| Formula | Symmetry | Case | experimental value | Functional | Remark | Result |
|---|---|---|---|---|---|---|
| Ni$_{5}$Si$_{2}$ | P2/m, No. 10 | Au$_\text{Ni}$ defect (11-fold site), 1 of 20 replaced | - | r²SCAN | - | electronic density of states near the Fermi level (within about 0.4 eV) 0.533 states/eV per atom |
| Co$_{2}$AlSi | Fm$\bar{3}$m, No. 225 | (110) surface, 3.9 Å thick film | - | BEEF-vdW | - | work function Φ 5.05 eV |
| Ti$_{2}$W$_{2}$N$_{3}$ | I4/mmm, No. 139 | neutral W$_\text{i}$ defect, simulation box of 35 atoms | - | HSE06 | - | electronic density of states near the Fermi level (within about 0.4 eV) 0.319 states/eV per atom |
| Ca$_{2}$Pt$_{7}$GaP$_{3}$ | F222, No. 22 | Se$_\text{P}$ defect (4-fold site), 1 of 12 replaced | - | r²SCAN+SOC | - | electronic density of states near the Fermi level (within about 0.4 eV) 0.299 states/eV per atom |
| rubidium permanganate (RbMnO$_{4}$) | Pnma, No. 62 | Tc$_\text{Mn}$ defect, 1 of 4 replaced | - | r²SCAN-L | - | substitution energy -1.26 eV |
| Mn2Ni5Ge | Pbam | Zn substituting for Ni (site 3 of 3), 1 in 20 | - | LDA | doubtful: it includes the strain energy of another functional's geometry | substitution energy 0.48 eV |
| CaBi2O4 | C2/m | (001) surface, 12.2 Å film | - | r²SCAN | - | calculated energy gap 2.48 eV |
| Hf$_{2}$ZnIn | P4/mmm, No. 123 | (110) surface, 10.7 Å thick film | - | GGA-PBEsol | - | work function Φ 4.04 eV |
| MgCdZn$_{4}$O$_{6}$ | C2/m, No. 12 | (100) surface, 6.5 Å thick film | - | GGA-PBEsol | - | E$_{surf}$ 0.94 J m-2 |
| copper diselenide (CuSe$_{2}$) | - | slab model of the (10$\bar{1}$0) surface, thickness ~10 Å, S replacing the outermost Se atoms | - | LDA | - | electronic density of states near the Fermi level (within about 0.2 eV) 0.508 states/eV per atom |
| CaZn$_{3}$Ge$_{2}$ | C2/m, No. 12 | (001) surface, 13.5 Å thick film | - | r²SCAN | - | electronic density of states near the Fermi level (within about 0.2 eV) 0.249 states/eV per atom |
| strontium zinc oxide (SrZnO$_{2}$) | Pna2$_{1}$, No. 33 | - | SrZnO2 (Pnma): volume 13.90 Å³/atom (diffraction) | MACE-MPA-0 (machine-learned potential) | - | volume per atom 16.4 Å³/atom |
| Sr2SiS4 | Ama2 | neutral Li interstitial, 28-atom cell, from the pure elements | - | r²SCAN+D3(BJ)-ATM | - | E$_{f}$ 0.39 eV |
| SrAu$_{2}$Al$_{2}$ | P4/nmm, No. 129 | (100) surface, 4.4 Å thick film | - | HSE06 | - | calculated energy gap 0.00 eV |
| CuPS$_{3}$ | P4$_{2}$/mnm, No. 136 | - | band gap 2.2 eV (298 K, UV-vis diffuse reflectance) | PBEsol+D3(BJ) | - | calculated widest gap in the density of states around E$_{F}$ 1.232 eV; calculated energy of the lowest unoccupied state relative to the highest occupied state 1.232 eV |
| Au2Zn3 | P-3m1 | (11-20) surface, 8.6 Å film | - | HSE06 | - | calculated energy gap 0.00 eV |